DFT results

When rhombohedral MoZrGe<sub>2</sub> in R-3m, No. 166 is calculated with GGA-PBEsol, the density of states within about 0.2 eV of the Fermi level is 0.665 states/eV per atom, the mean Fermi velocity is 3.126 10⁵ m/s, the Drude plasma energy (mean over directions) is 3.478 eV, the Drude plasma energy (in the basal plane) is 3.869 eV, the Drude plasma energy (along c) is 2.520 eV and the resistivity times mean free path, ρλ (mean over directions) is 16.09 10⁻¹⁶ Ω m².
We ran LDA on tetragonal AlAg in I4<sub>1</sub>/amd, No. 141 and found that its density of states within about 0.2 eV of the Fermi level is 0.348 states/eV per atom and its mean Fermi velocity is 9.923 10⁵ m/s.
We ran GGA-PBEsol on Nb2CN in P-6m2 (on the lattice of Zr2CN) and found that its density of states within about 0.2 eV of the Fermi level is 0.486 states/eV per atom.
We ran GGA-PBE on rhombohedral InBP<sub>2</sub> in R3m, No. 160 and found that its density of states within about 0.2 eV of the Fermi level is 0.056 states/eV per atom, its shear modulus (Hill average) is 42.47 GPa, its Young's modulus (Hill average) is 108.1 GPa, its elastic constant C11 is 112.5 GPa, its elastic constant C12 is 49.42 GPa and its elastic constant C13 is 47.76 GPa.
We ran AM05 on CaNiCl3 in Pm-3m and found that its density of states within about 0.2 eV of the Fermi level is 0.283 states/eV per atom.
We ran r²SCAN on hexagonal AlB<sub>2</sub> in P6/mmm, No. 191 and found that its density of states within about 0.2 eV of the Fermi level is 0.116 states/eV per atom, its Drude plasma energy (mean over directions) is 9.157 eV, its Drude plasma energy (in the basal plane) is 8.396 eV, its Drude plasma energy (along c) is 10.51 eV, its resistivity times mean free path, ρλ (mean over directions) is 9.212 10⁻¹⁶ Ω m² and its resistivity times mean free path, ρλ (in the basal plane) is 11.28 10⁻¹⁶ Ω m².
We ran r²SCAN on fcc Pd and found that its density of states within about 0.2 eV of the Fermi level is 2.043 states/eV per atom, its mean Fermi velocity is 2.925 10⁵ m/s, its shear modulus (Hill average) is 37.18 GPa, its Young's modulus (Hill average) is 104.5 GPa, its elastic constant C11 is 210.9 GPa and its elastic constant C12 is 172.0 GPa. Measurements on it find a shear modulus of 50 GPa, a Young's modulus of 124 GPa (in tension), a C11 of 227.1 GPa (single crystal, 300 K) and a C12 of 176.1 GPa (0 K, low-temperature limit).
We ran GGA-PBE on hcp Tc in P63/mmc and found that its density of states within about 0.2 eV of the Fermi level is 0.974 states/eV per atom and its mean Fermi velocity is 5.192 10⁵ m/s.